Simulation summary

At the r²SCAN level, Fe6CoRh4Ga [Pmmm, #47] shows a formation energy of -0.26 eV per atom.
According to r²SCAN+rVV10, Cu2Hg2O5 [P1] has a formation energy of -0.55 eV per atom.
According to r²SCAN, Zn2InRuO6 [R3, #146] has a formation energy of -1.45 eV per atom.
According to r²SCAN+rVV10, Si2O3S [P21, #4] has a formation energy of -2.40 eV per atom.
At the r²SCAN+rVV10 level, Bi2IrVTe6 [Pm, #6] shows a formation energy of -0.21 eV per atom.
At the r²SCAN level, V6Fe3B [Cmcm, #63] shows a formation energy of -0.23 eV per atom.
According to r²SCAN+rVV10, La2Ni2Se5 [Cmc21, #36] has a formation energy of -1.40 eV per atom.
According to r²SCAN+U, AcTiO3 [Pnma, #62] has a formation energy of -3.57 eV per atom.
At the GGA-PBEsol level, V2Mn2C3 [R-3m, #166] shows a formation energy of -0.34 eV per atom.
At the r²SCAN level, Ti5Mn4 [P-31m, #162] shows a formation energy of -0.10 eV per atom.
At the r²SCAN+rVV10 level, TeSeO [P21, #4] shows a formation energy of -0.52 eV per atom.
According to r²SCAN, Os2Be17 [R-3m, #166] has a formation energy of -0.15 eV per atom.
According to r²SCAN, WBeB [Cmcm, #63] has a formation energy of -0.12 eV per atom.
At the r²SCAN+U level, Al5Cr3O12 [P321, #150] shows a formation energy of -2.97 eV per atom.
At the r²SCAN level, Mn2Co4AlSi [P4/mmm, #123] shows a formation energy of -0.44 eV per atom.
At the r²SCAN level, Cu3MoO3 [Amm2, #38] shows a formation energy of -1.13 eV per atom.
According to r²SCAN+rVV10, ordered Hg0.4Zn0.6Te [C2, #5] has a formation energy of -0.38 eV per atom.
According to r²SCAN, ZnCo2S4 [Fd-3m, #227] has a formation energy of -0.65 eV per atom.
According to r²SCAN, Mg2HfV [P4/nmm, #129] has a formation energy of 0.06 eV per atom.
According to r²SCAN, BaMgSn2Se6 [P21/c, #14] has a formation energy of -1.04 eV per atom.
According to r²SCAN, Y7Mg2H10 [I4/mmm] has a formation energy of -0.64 eV per atom.
At the r²SCAN level, Co2Zr2TaN5 [Cm, #8] shows a formation energy of -1.08 eV per atom.
At the r²SCAN level, FrRaHgSb [F-43m] shows a formation energy of -0.65 eV per atom.
At the r²SCAN0 level, La3Sm2ErTh5O17 [R3m, #160] shows a formation energy of -3.84 eV per atom.
At the r²SCAN level, TiGa2Sn2 [Immm, #71] shows a formation energy of -0.07 eV per atom.
According to r²SCAN+U, Sr4NiO5 [C2/m] has a formation energy of -2.65 eV per atom.
At the r²SCAN+U level, CuO [Pbam, #55] shows a formation energy of -0.78 eV per atom. In experiments on CuO (monoclinic, C2/c), the formation enthalpy is -155.2 kJ/mol, or -0.8043 eV/atom (298 K).
At the r²SCAN+rVV10 level, Ba2HgIrO6 [Fm-3m, #225] shows a formation energy of -1.75 eV per atom.
At the r²SCAN+rVV10 level, NbPd3Te3 [P21/m] shows a formation energy of -0.37 eV per atom.
At the r²SCAN level, PdCu [Cmcm, #63] shows a formation energy of -0.08 eV per atom. Measurements on PdCu (Pm-3m) find a formation enthalpy of -25.3 kJ/mol.
According to r²SCAN, GdBiO3 [P63cm, #185] has a formation energy of -2.39 eV per atom.
At the r²SCAN level, Al2BN3 [C2, #5] shows a formation energy of -1.49 eV per atom.